r2SCAN run on SrGeO3 (P21/c) finished: calculated band-gap energy = 4.09 eV [observed: SrGeO3 (cubic perovskite, Pm-3m): band gap = 2.7 eV]
HSE06 run on UNaKF₆ (P3̄, #147) finished: calculated band-gap energy = 3.70 eV